We ran LDA on a neutral tin interstitial in Zr3Nb2Sn3 (P6_3/mcm, No. 193) (32-atom supercell, referenced to the pure elements) (remark: doubtful: it includes the strain energy of another functional's geometry) and found that its ΔE_f is -1.02 eV.
We ran PBEsol on Au substituting for Fe in Hf2Fe3Pt (P63/mmc) (1 in 18) (remark: doubtful) and found that its average DOS within approximately ±0.4 eV of the Fermi level is 0.970 states/eV per atom, its spin polarization near E_F is 1.30 %, its M_tot per cell is 1.425 Bohr magnetons and its maximum local spin moment is 1.689 Bohr magnetons.
When NiNbP2 (P6_3/mmc, No. 194) is calculated with PBEsol (remark: without LO-TO splitting), the highest optical phonon frequency at Γ is 364 1/cm.
We ran SevenNet-l3i5 (machine-learned potential) on a neutral carbon interstitial in Si15C (Cmm2, No. 35) (32-atom supercell, Si-rich conditions) and found that its ΔE_f is 0.36 eV.
We ran HSE06 on a neutral gallium-on-manganese antisite (11-fold site) in Mn3Ga4 (R-3m, No. 166) (28-atom supercell, Ga-rich conditions) (remark: doubtful: it includes the strain energy of another functional's geometry) and found that its ΔE_f is 0.73 eV.
When ZrTiSi2Se2 (P4mm, No. 99) is calculated with PBEsol+DMFT, the largest long-lived d-shell local moment in the paramagnetic state is 0.000 Bohr magnetons and the maximum equal-time d-shell moment is 1.569 Bohr magnetons.
We ran HSEsol on a nanosheet of Bi2O2BrI (P4mm, No. 99) (1-layer) and found that its calculated electronic band gap is 2.22 eV. In the lab, bulk Bi2O2BrI (alloy, P4/nmm) shows a band gap of 1.86 eV (optical absorption edge).
We ran PET-MAD-S 1.6 (machine-learned potential) on Cu2ZnSnS4 (I-42m, No. 121) and found that its stiffness matrix element C44 is 41.64 GPa, its Poisson's ratio (Voigt–Reuss–Hill average) is 0.324, its longitudinal wave speed c_L in a polycrystal is 4.927 km/s, its polycrystalline transverse sound velocity is 2.515 km/s and its Debye temperature from elastic constants is 309.8 K. When Cu2ZnSnS4 (I-4) is measured, the Debye temperature is 302 K (single crystal, calorimetric, heat capacity below 7 K).